Computed values

When Cr3Si (Pm-3n) at ambient pressure is measured, the volume is 11.81 Å³/atom (diffraction). According to optB88-vdW, Cr3Si (Pm-3n) (at 4 GPa) has a volume of 11.2 Å³/atom.